{"formula": "M'-type dysprosium tantalate", "case": "+2% biaxial strain in the (010) plane", "xc": "revTPSS", "net magnetic moment μ [μB/atom]": 0.83}
{"formula": "trigonal Co5Pt2Cu", "sg": "P3m1", "case": "+1% biaxial strain in the (0001) plane", "xc": "DFT-PBE", "net magnetic moment μ [μB/atom]": 1.13}
{"formula": "orthorhombic MnCoTe2", "sg": "Pmma", "case": "-3% biaxial strain in the (001) plane, other dimensions held", "xc": "DFT-PBEsol", "net magnetic moment μ [μB/atom]": 0.47}
{"formula": "rhombohedral Sc2MnFeO6", "sg": "R3", "xc": "RPBE", "net magnetic moment μ [μB/atom]": 0.10}
{"formula": "orthorhombic LiMnRhO4", "sg": "Imma", "xc": "PBE+U", "net magnetic moment μ [μB/atom]": 0.43}
{"formula": "Mg3MnZn2O6", "sg": "P3m1", "case": "P3m1 order with 0% unlike pairs", "xc": "DFT-HSE06", "net magnetic moment μ [μB/atom]": 0.42}
{"formula": "La4PdNiO8", "sg": "C2/m", "xc": "DFT-HSE06", "remark": "not the ground state", "net magnetic moment μ [μB/atom]": 0.14}
{"formula": "monoclinic FePtPdNi", "sg": "P2/m", "case": "+1.5% uniaxial strain along [100]", "xc": "DFT-PBEsol", "net magnetic moment μ [μB/atom]": 1.10}
{"formula": "hexagonal CsCuI3", "sg": "P63/mmc", "case": "on the lattice of CsMnI3", "xc": "r²SCAN+rVV10", "net magnetic moment μ [μB/atom]": 0.00}
{"formula": "CoTl3", "sg": "P42/mnm", "xc": "MS2", "net magnetic moment μ [μB/atom]": 0.32}
{"formula": "hexagonal Na5Ni9As7", "sg": "P-6", "xc": "DFT-PBE", "net magnetic moment μ [μB/atom]": 0.00}
{"formula": "tetragonal Ti2CTe2", "sg": "I4/mmm", "case": "on the lattice of Hf2CTe2", "xc": "rev-vdW-DF2", "net magnetic moment μ [μB/atom]": 0.05}
{"formula": "cubic KEuHfWO6", "sg": "F-43m", "xc": "PW91+U", "net magnetic moment μ [μB/atom]": 0.70}
{"formula": "NiCo2O4", "sg": "Fd-3m", "xc": "DFT-PBE", "net magnetic moment μ [μB/atom]": 0.29, "expt.": "saturation moment per atom = 0.214 μB (spinel, 0 K)"}
{"formula": "tetragonal VRuNiSi", "sg": "I-4m2", "case": "at 16 GPa", "xc": "rev-vdW-DF2", "net magnetic moment μ [μB/atom]": 0.29}
{"formula": "cubic manganese ditelluride", "sg": "Pa-3", "case": "+1.5% biaxial strain in the (110) plane", "xc": "DFT-PBE", "net magnetic moment μ [μB/atom]": 1.06}
{"formula": "trigonal LaNdO3", "sg": "P3m1", "case": "+1.6% biaxial strain in the (0001) plane", "xc": "PBEsol0", "net magnetic moment μ [μB/atom]": 0.60}
{"formula": "monoclinic VNbO4", "sg": "P21", "case": "+3% uniaxial strain along [100]", "xc": "DFT-PBEsol", "net magnetic moment μ [μB/atom]": 0.33}
{"formula": "orthorhombic NbMoV2Se8", "sg": "Pmmm", "xc": "DFT-PBE", "remark": "doubtful", "net magnetic moment μ [μB/atom]": 0.16}
{"formula": "Sb2TiAlO6", "sg": "Pmm2", "case": "at 5 GPa", "xc": "DFT-PBEsol", "net magnetic moment μ [μB/atom]": 0.07}
{"formula": "Mn2SSe", "sg": "P3m1", "xc": "WC", "remark": "not the ground state", "net magnetic moment μ [μB/atom]": 2.45}
{"formula": "tetragonal MnCo2Ni", "sg": "P4/mmm", "xc": "LAK", "net magnetic moment μ [μB/atom]": 1.91}
{"formula": "marcasite chromium diantimonide", "xc": "DFT-PBE", "remark": "not the ground state", "net magnetic moment μ [μB/atom]": 0.67, "expt.": "CrSb2 (I4/mcm): saturation moment per atom = 0.4 μB (saturation moment)"}
{"formula": "rhombohedral NiFe", "sg": "R-3m", "case": "+1.5% biaxial strain in the (0001) plane", "xc": "DFT-r2SCAN", "net magnetic moment μ [μB/atom]": 1.76, "expt.": "unstrained Fe0.5Ni0.5 (alloy, Fm-3m): saturation moment per atom = 1.65 μB (magnetisation)"}
{"formula": "CrVTe4", "sg": "P2/m", "case": "+5.4% shear strain between [010] and [001]", "xc": "DFT (LDA)", "net magnetic moment μ [μB/atom]": 0.57}
{"formula": "tetragonal Fe2CoNi", "sg": "P4/mmm", "case": "+1% uniaxial strain along [001]", "xc": "LAK", "net magnetic moment μ [μB/atom]": 2.14}
{"formula": "tetragonal Ni2AlO4", "sg": "I41/amd", "xc": "DFT-PBE", "remark": "not the ground state", "net magnetic moment μ [μB/atom]": 0.00}
{"formula": "hexagonal NaMg14V", "sg": "P-6m2", "case": "+1.6% biaxial strain in the (0001) plane, other dimensions held", "xc": "DFT-PBEsol", "net magnetic moment μ [μB/atom]": 0.20}
{"formula": "rhombohedral AgCrSeTe", "sg": "R3m", "case": "at 8 GPa", "xc": "DFT-PBEsol", "net magnetic moment μ [μB/atom]": 0.75}
{"formula": "rhombohedral MoMn", "sg": "R-3m", "xc": "DFT-PBE", "remark": "not the ground state", "net magnetic moment μ [μB/atom]": 0.77}
{"formula": "V4TlO8", "sg": "P1", "xc": "PBE+U", "net magnetic moment μ [μB/atom]": 0.00}
{"formula": "HfFe2", "sg": "Fd-3m", "xc": "DFT-PBEsol", "net magnetic moment μ [μB/atom]": 1.01, "expt.": "net moment = 1.12 μB/atom (at 4.2 K)"}